{"formula": "SnNi3Te4", "sg": "R3m", "xc": "r2SCAN+rVV10", "volume [Å³/atom]": 21.6}
{"formula": "V4MnFe3", "sg": "Im-3m", "xc": "r²SCAN", "volume [Å³/atom]": 13.0}
{"formula": "VSc2C2", "sg": "P-3m1", "case": "ISPIN = 1", "xc": "r²SCAN", "volume [Å³/atom]": 13.4}
{"formula": "beryllium carbide", "sg": "P6_3mc", "experiment": "Be2C (Fm-3m): volume 6.77 Å³/atom (diffraction)", "xc": "r2SCANh", "volume [Å³/atom]": 7.0}
{"formula": "Al2O3", "sg": "P21/c", "experiment": "Al2O3 (R-3c): volume 8.47 Å³/atom (diffraction)", "xc": "r²SCAN", "volume [Å³/atom]": 9.7}
{"formula": "BaLaTiNbO6", "sg": "P-43m", "xc": "r²SCAN", "volume [Å³/atom]": 13.1}
{"formula": "HfMg2O4", "sg": "P4_122", "case": "ISPIN = 1", "xc": "r²SCAN", "volume [Å³/atom]": 11.7}
{"formula": "Al2CuSbO6", "sg": "P-1", "xc": "r2SCAN+rVV10", "volume [Å³/atom]": 10.1}
{"formula": "HfSnWSe6", "sg": "P1", "xc": "r2SCAN+rVV10", "volume [Å³/atom]": 25.2}
{"formula": "CaSn2", "sg": "R-3m", "xc": "r²SCAN", "volume [Å³/atom]": 31.5}
{"formula": "GaAuSiO5", "sg": "Pnnm", "xc": "r²SCAN", "volume [Å³/atom]": 13.2}
{"formula": "PdV3Sb3", "sg": "P3", "xc": "r2SCAN+rVV10", "volume [Å³/atom]": 19.4}
{"formula": "Li3O", "sg": "Pmmn", "case": "ISPIN = 1", "xc": "r²SCAN", "volume [Å³/atom]": 11.2}
{"formula": "Sn2W3", "sg": "P2_1/m", "xc": "r²SCAN", "volume [Å³/atom]": 20.8}
{"formula": "Sn2AlSe5F", "sg": "P2/m", "xc": "r2SCAN+rVV10", "volume [Å³/atom]": 24.2}
{"formula": "CoVB8", "sg": "P2_12_12", "xc": "r²SCAN", "volume [Å³/atom]": 7.4}
{"formula": "Cu2Mn5LiKAs5", "sg": "P-4m2", "xc": "r²SCAN", "volume [Å³/atom]": 19.0}
{"formula": "Ba4ZnScOsMoO12", "sg": "P4/mmm", "xc": "r2SCAN+U+rVV10", "volume [Å³/atom]": 13.3}
{"formula": "In3ScSe6", "sg": "R3m", "xc": "r2SCAN+rVV10", "volume [Å³/atom]": 26.9}
{"formula": "Al4O5", "sg": "C2/c", "xc": "r²SCAN", "volume [Å³/atom]": 11.0}
{"formula": "Sr5GeAs2", "sg": "P2_1/c", "xc": "r²SCAN", "volume [Å³/atom]": 33.1}
{"formula": "Ta2SbO7", "sg": "Cc", "xc": "r2SCAN+rVV10", "volume [Å³/atom]": 12.2}
{"formula": "AlVSeS3", "sg": "P-1", "xc": "r2SCAN+rVV10", "volume [Å³/atom]": 21.9}
{"formula": "Yb2La2Te5", "sg": "P2_1/m", "xc": "r2SCAN+rVV10", "volume [Å³/atom]": 33.4}